DFT results

Al5P3As2 (Cm) by r2SCAN meta-GGA → calculated Eg^dir 2.124 eV
rutile magnesium fluoride (P4_2/mnm) by mTASK → calculated Eg^dir 11.77 eV; vs observed: band gap 12.4 eV (reflectance)
In5P4Sb (Imm2), (100) slab, 8.5 Å film by mTASK → calculated Eg^dir 2.210 eV
Cu2HgGeS2Se2 (Fmm2) by HSE06 hybrid DFT → calculated Eg^dir 0.864 eV
BaYNO (Pca2_1) by DFT (PBEsol) → calculated Eg^dir 1.929 eV
rubidium hydrogen sulfide (Cmcm) by MS1 → calculated Eg^dir 3.865 eV
HfSn2Se6 (P-31m), sheet, 3 layers by HSE06+D3 → calculated Eg^dir 1.235 eV
Al3AsSb2 (P63mc), (10-10) surface, 3.7 Å film by DFT-LDA → calculated Eg^dir 1.485 eV
NaO2Br (P2_1/c) by r²SCAN+SOC → calculated Eg^dir 2.604 eV
GaAlPSb (Cm), (010) surface, 4.1 Å film by HSE06 hybrid DFT → calculated Eg^dir 2.290 eV
AcZnAsO (P4/nmm), (101) surface, 11.3 Å film by DFT (PBEsol) → calculated Eg^dir 0.734 eV
AuBiO2 (P2_1/m) by HISS → calculated Eg^dir 2.808 eV
Sn2ZnO3 (Pmn2_1) by HSE12 → calculated Eg^dir 2.070 eV
HfZr2S6 (P-31m) by HLE17 → calculated Eg^dir 1.865 eV
Sn3Sb2Se6 (P-31m), (10-11) slab, 9.3 Å film by DFT-LDA → calculated Eg^dir 0.587 eV
cesium tetrabromogallate (Pnma), (100) slab, 12.2 Å film by r²SCAN+D4 → calculated Eg^dir 4.138 eV
SrCa2Te3 (Immm), (001) slab, 13.6 Å film by LDA (VWN) → calculated Eg^dir 1.364 eV
CaMg2P2O8 (P-3), (10-11) slab, 7.7 Å film by r2SCAN meta-GGA → calculated Eg^dir 5.152 eV
lanthanum dititanate (C2/m), (110) slab, 5.8 Å film by vdW-DF2 → calculated Eg^dir 3.381 eV; vs observed: bulk La2Ti2O7 (monoclinic perovskite, P21): band gap 3.8 eV
MgPbSSe (P-6m2) by HISS → calculated Eg^dir 1.761 eV, directional harmonic mean hole mass ⟨1/mh*⟩⁻¹ 0.335 mₑ
CdHg2S2Se (Cmc2_1), (010) slab, 7.3 Å film by HSE06 hybrid DFT → calculated Eg^dir 1.767 eV
mercury(II) bromide (P-3m1) by DFT-LDA → calculated Eg^dir 1.608 eV; vs observed: HgBr2 (Cmc21): band gap 3.5 eV
RhPCl2 (P3m1), sheet, 1 layer by r²SCAN+rVV10 → calculated Eg^dir 2.631 eV
Cs2In2As2S, (110) film, about 12 Å thick (on the ordered crystal's own axes), with Tl for the outermost Cs by r2SCAN meta-GGA → calculated Eg^dir 1.638 eV